When TiMo2WSe8 [P3m1] is calculated with GFN1-xTB (tight binding) (remark: doubtful: it relaxed to a cell whose proportions differ from the given one's by over 8%), the calculated band gap is 0.0 eV.
We ran DFT-PBEsol on NiIrMnTa [Pmmm] (remark: doubtful) and found that its magnetocrystalline anisotropy (positive for an easy axis) is -0.250 meV/atom and its magnetocrystalline anisotropy per volume (positive for an easy axis) is -3.044 MJ/m³.
We ran r2SCAN+D3(BJ) on rutile magnesium difluoride ((001)-plane biaxial strain: -1%) and found that its calculated band gap is 8.2 eV. Experiment gives unstrained MgF2 (P42/mnm) a band gap of 12.0 eV.
We ran SCAN on Ti2PtNiGe2 [R3m] and found that its calculated band gap is 1.0 eV.
When C5H5Cl3Zr [P21/m] (at 1.5 GPa) is calculated with HSE06+D3, the lattice constant a is 6.336 Å, the lattice constant b is 10.41 Å, the lattice constant c is 6.543 Å, the density is 2.247 g/cm³, the mean distance to the nearest neighbour is 1.443 Å and the mean distance from the Zr site to its 8 nearest neighbours is 2.425 Å.
We ran SevenNet-0 (machine-learned potential) on BeCs4As2 [R-3m] and found that its lowest optical phonon at the zone centre (negative if imaginary) is 30.92 cm⁻¹.
When PbZr2P [P6_3/mmc] ((10-10) plane strained biaxially by -1.5%, remaining dimensions unchanged) is calculated with vdW-DF3-opt2 (remark: doubtful: the average over energy may be far from the value at the Fermi level itself, and can even change the other way), the density of states within about 0.2 eV of the Fermi level is 0.733 states/eV per atom.
When V3As2 [P4/m] is calculated with CHGNet 0.3.0 (machine-learned potential), the volume is 15 Å³/atom. When it is measured, the volume is 14.78 Å³/atom (diffraction).